Simulation summary

With DFT-LDA, we obtain for In3AlO6 (space group R3) a volume of 11.3 Å³ per atom. With r2SCAN meta-GGA, we obtain for tin dioxide (SnO2) (space group P6222) a volume of 22.9 Å³ per atom. In experiments on SnO2 (P42/mnm), the volume is 11.92 Å³/atom (diffraction).